Computed values

## WFe4 (Fmmm)
HSE06 results
calculated E_gap: 0.0 eV

## MnAl2Te4 (I-42m), +3.38% shear strain between [001] and [110]
PBEsol results
highest zone-center phonon frequency of the computed cell: 359.7 cm^-1
maximum local spin moment: 4.200 μB
ΔE vs. the undeformed cell: 2.029 meV per atom
shear component of the stress tensor: 0.635 GPa

## LiYAuGa (F-43m)
PBEsol on HSE06 bands + SOC results
direction-averaged μ_e at 300 K: 123.1 cm²/(V s)
isotropically averaged hole mobility (T = 300 K): 270.7 cm²/(V s)

## CsNaSeF6 (P312), +2% equibiaxial strain in (0001), other strain components zero
r2SCAN+D3(BJ)-ATM results
average ε_∞: 2.041
static refractive index n(0) averaged over directions: 1.429
optical birefringence (extraordinary minus ordinary): -0.008

## M'-LuTaO4 (P2/c)
r2SCAN+D3(BJ) results
formation energy per atom: -3.6 eV/atom

## HfTaGaC (P-3m1), -1% biaxial strain in the (11-20) plane
r2SCAN results
remark: without LO-TO splitting
highest optical phonon frequency at Γ: 659 cm^-1

## AlGaS2Se (Cm)
PBEsol results
remark: doubtful: it relaxed to a cell whose proportions differ from the given one's by over 8%
atomic volume: 22 Å^3/atom

## Mg2Zn3STe4 (R3m)
PET-OMat-S (machine-learned potential) results
remark: without LO-TO splitting
highest optical phonon frequency at Γ: 300 cm^-1

## L12 Mn3Ge, biaxial ε_∥ = +1%, (001) plane
PET-OMat-S (machine-learned potential) results
ΔE vs. the undeformed cell: 1.143 meV per atom
⟨σ_∥⟩ (tension positive): 1.433 GPa

## Fr2CsH3 (I4/mmm)
PET-MAD-S 1.6 (machine-learned potential) results
incompressibility: 12 GPa

## SrInGeH (P3m1)
MACE-MPA-0 (machine-learned potential) results
incompressibility: 42 GPa

## Zn3STe2 (P6_3mc)
PET-OMAD-S (machine-learned potential) results
elastic stiffness c44: 21.31 GPa
isotropic Poisson ratio (VRH): 0.297
v_L (polycrystal): 4.088 km/s
isotropic aggregate V_S: 2.196 km/s
Debye temperature from elastic wave velocities: 249.6 K

## La2CoSn (R3m)
r2SCAN results
formation energy per atom: -0.3 eV/atom

## fergusonite YTaO4 (C2/c), at a pressure of 4.5 GPa
HSE06 results
lattice constant a: 6.917 Å
b-axis length: 10.82 Å
cell parameter along the c axis: 5.018 Å
mass density: 7.766 g cm⁻³
mean distance to the closest neighbouring atom: 1.951 Å
shortest O–X distance (X in the first shell): 1.854 Å
experiment: YTaO4 (C2/c): b = 10.931 Å (powder X-ray diffraction, on the paper's own axes); YTaO4 (phase not stated) at ambient pressure: density = 7.5 g/cm³ (Nb-activated phosphor)

## BaLaNO (R3m), biaxial ε_∥ = +1%, (10-10) plane
HSE06 results
calculated E_g^dir: 2.051 eV
ΔE vs. the undeformed cell: 1.321 meV per atom
⟨σ_∥⟩ (tension positive): 1.175 GPa

## DyCu4In (F-43m)
BEEF-vdW results
calculated E_gap: 0.0 eV

## NbZr2C (Cmcm)
r2SCAN results
remark: without LO-TO splitting
highest optical phonon frequency at Γ: 492 cm^-1

## CuGa3P2Se2 (P-4m2)
MACE-MPA-0 (machine-learned potential) results
Hill shear modulus: 32.21 GPa
isotropic Young's modulus in the Voigt–Reuss–Hill (VRH) scheme: 83.43 GPa
elastic stiffness c11: 121.0 GPa
elastic stiffness c12: 31.83 GPa
elastic stiffness c13: 52.95 GPa
elastic stiffness c33: 93.57 GPa

## L12 NbZn3
PBEsol results
atomic volume: 15 Å^3/atom
experiment: volume = 15.22 Å³/atom (diffraction)

## Cu7Ga (Fm-3m)
vdW-DF3-opt1 results
formation energy per atom: 0.0 eV/atom

## Hf2InN (R-3m)
rev-vdW-DF2 results
atomic volume: 17 Å^3/atom

## YScAgIn (F-43m)
PBEsol results
calculated E_gap: 0.0 eV

## Mg2CuGaSe4 (I-42m)
PBEsol results
remark: without LO-TO splitting
highest optical phonon frequency at Γ: 302 cm^-1

## Rb2ZrCl2Br4 (C2/m)
HISS results
calculated E_gap: 4.6 eV

## MgSc2Ag (Fm-3m)
r2SCAN+SOC results
formation energy per atom: -0.1 eV/atom

## VWSe3Te (P3m1)
r2SCAN+D3(BJ)-ATM results
formation energy per atom: -0.6 eV/atom

## ScHfCu4 (P4/mmm)
r2SCAN results
formation energy per atom: -0.2 eV/atom

## ringwoodite (Mg2SiO4), biaxial ε_∥ = +3%, (110) plane
PBEsol results
remark: without LO-TO splitting
highest optical phonon frequency at Γ: 779 cm^-1
experiment: unstrained Mg2SiO4 (spinel, Fd-3m): highest zone-centre phonon = 837 cm⁻¹ (powder, micro-Raman)

## Sn5PbTe6 (P-31m)
PBEsol results
formation energy per atom: -0.3 eV/atom

## SnTeH2 (R-3m)
rVV10 results
electronic DOS in a window of about ±0.2 eV centered on the Fermi energy: 0.383 states/eV per atom

## InAl2N3 (P3m1), at 3 GPa
PBEsol results
calculated E_g^dir: 1.176 eV

## CuNi4AlP (P4/mmm)
PBEsol results
remark: without LO-TO splitting
highest optical phonon frequency at Γ: 397 cm^-1